Computed values

* Sn$_{3}$Ge$_{2}$Pb in I$\bar{4}$m2: r2SCAN density of states within about 0.2 eV of the Fermi level 0.089 states/eV per atom
* Mg$_{2}$VO$_{3}$ in C2/m: PBEsol formation energy -2.39 eV per atom
* AgYZn$_{4}$ in P6/mmm: MACE-MPA-0 (machine-learned potential) (remark: without LO-TO splitting) highest zone-center phonon 166 cm⁻¹
* CsLiBr2 in P4/mmm: r2SCAN (remark: doubtful: it includes the strain energy of another functional's geometry) energy of mixing from LiBr and CsBr in the Fm-3m structure 282.0 meV/atom
* Ta$_{2}$Se in P4/nmm, -1.6% [110] uniaxial strain: HSE06+D3(BJ) calculated band gap 0.00 eV; vs expt.: unstrained Ta2Se (P4/nmm): band gap 0 eV (a metal, no gap)
* Zr$_{2}$NbCo$_{2}$ in Immm, +2.4% isotropic strain within the (001) plane: MACE-MPA-0 (machine-learned potential) (remark: without LO-TO splitting) highest zone-center phonon 213 cm⁻¹
* Ba$_{4}$Cu in Pm$\bar{3}$m: SG4 density of states within about 0.2 eV of the Fermi level 1.159 states/eV per atom
* Ni10SnSb in C2/m: LAK (remark: doubtful: it includes the strain energy of another functional's geometry) formation energy 0.09 eV per atom